Calculated properties

[PBE+D3] CPH6F, free-standing 2D crystal: directionally averaged hole effective mass (harmonic mean) = 2.976 m₀
[r2SCAN meta-GGA] double perovskite BiYBa2O6 (#225): isotropic shear modulus μ (Hill approximation) = 75.57 GPa, Hill-averaged Young's modulus = 189.5 GPa, C11 = 255.1 GPa, C12 = 64.73 GPa, C44 = 64.74 GPa
[optB88-vdW] monoclinic GaCuSiO4 (#9), biaxial ε∥ = -1.5%, (001) plane: conduction-band effective mass = 1.39 m₀
[DFT (PBE)] paraelectric lithium niobate, biaxial ε∥ = +1.5%, (11-20) plane: out-of-plane strain normal to (11-20) = -0.872 %
[optB88-vdW] cubic TiPtSi (#216) (remark: doubtful): density of states N(E) averaged over approximately EF ± 0.2 eV = 0.932 states/eV per atom, electron spin polarization in an energy window around EF = 42.89 %
[DFT (PBE)] monoclinic Ti4ZrHf3Si8 (#6) (remark: doubtful: the average over energy may be far from the value at the Fermi level itself, and can even change the other way): density of states N(E) averaged over approximately EF ± 0.4 eV = 0.366 states/eV per atom
[DFT (PBEsol)] TaWS4, sheet, on the lattice of TaWSe4: workfunction = 5.99 eV
[SevenNet-l3i5 (machine-learned potential)] Li2Nb2O3Te3 (R3): ΔHf = -1.29 eV/atom
[SevenNet-0 (machine-learned potential)] tetragonal SnPbO2S (#107): ΔHf = -0.86 eV/atom
[rev-vdW-DF2] BaSnS2 (P21/c), +2% uniaxial strain along [010]: directionally averaged hole effective mass (harmonic mean) = 0.462 m₀
[r2SCAN+rVV10] Ta2PtNiSi2 (P21/m): calculated VBM–CBM gap = 0.00 eV
[MACE-MPA-0 (machine-learned potential)] hexagonal ZnMnTe2 (#187): bulk modulus B = 39 GPa
[DFT (PBE)] Ga3AlP2Bi2 (Amm2): ΔHf = -0.11 eV/atom
[vdW-DF-C09] CsCl-type ruthenium monosilicide: density of states N(E) averaged over approximately EF ± 0.2 eV = 0.120 states/eV per atom
[SevenNet-0 (machine-learned potential)] SnGe3O8 (C2/m), -1% biaxial strain in the (001) plane: volume = 10.3 A^3/atom
[BLYP+D3] orthorhombic ordered Mg0.25Zn0.75O (#25): volume = 12.5 A^3/atom
[PET-OMat-S (machine-learned potential)] tetragonal GeBiSbTe4 (#119): volume = 33.2 A^3/atom
[DFT (PBE)] FeNi (R-3m): magnetic moment per atom = 1.63 μB per atom; vs measured: FeNi (alloy, Fm-3m): saturation moment per atom = 1.64 μB (magnetic induction)
[SevenNet-0+D3(BJ) (machine-learned potential)] tetragonal ordered Mg0.5Zn0.5O (#115), P = 12 GPa: volume = 11.1 A^3/atom
[PET-MAD-S 1.6 (machine-learned potential)] Cr2Tl (I4/mmm): volume = 15.4 A^3/atom
[DFT (PBE)] rhombohedral ordered AlP0.5Sb0.5 (#160), biaxial ε∥ = -1.6%, (0001) plane: lowest optical phonon frequency at Γ (imaginary shown as negative) = 76.21 cm^-1
[DFT-LDA] tetragonal Ti2LuLaO6 (#121): density of states N(E) averaged over approximately EF ± 0.2 eV = 0.580 states/eV per atom
[PBE+D3(BJ)] orthorhombic bismuth selenide (#62), biaxial ε∥ = -1.5%, (010) plane: lattice constant a = 11.47 Å, unit-cell edge length b = 4.162 Å, unit-cell edge length c = 11.25 Å, crystal density = 8.099 g/cm3, average nearest-neighbor distance = 2.813 Å, minimum first-shell distance around Bi = 2.761 Å; vs measured: Bi2Se3 (Pnma): a = 11.83, b = 4.09, c = 11.62 Å (diffraction, on the paper's own axes); unstrained Bi2Se3 (R-3m): density = 7.51 g/cm³ (298 K)
[GFN1-xTB (tight binding)] Ga5BP6 (P3m1): volume = 20.8 A^3/atom
[AM05] Li4AsH (I41/a), -2.25% uniaxial strain along [001]: volume = 14.9 A^3/atom
[PBE+D3] monoclinic NaKH2O2 (#6) (remark: without LO-TO splitting): highest Γ-point phonon frequency = 3610 cm^-1
[DFT (PBEsol)] B8 barium oxide: conduction-band effective mass = 0.53 m₀; vs measured: BaO (phase not stated): electron mass = 0.86 m_e (500 to 700 K, polaron, Hall mobility)
[DFT (PBE)] GeSc2Te4 (I-4m2) (remark: doubtful: the gap is so narrow that the bands may be inverted): conduction-band effective mass = 0.41 m₀
[optB88-vdW] orthorhombic W2V2CN3 (#25), biaxial ε∥ = +1%, (001) plane: volume = 9.8 A^3/atom
[BLYP] trigonal AlIn2P2As (#156): Debye temperature from elastic wave velocities = 311.2 K
[RPBE] Ga4PbSi (R3m), +2% uniaxial strain along [0001]: calculated VBM–CBM gap = 0.00 eV
[MACE-MPA-0 (machine-learned potential)] monoclinic lanthanum niobate (#13): volume = 14.1 A^3/atom; vs measured: LaNbO4 (C2/c): volume = 13.95 Å³/atom (diffraction)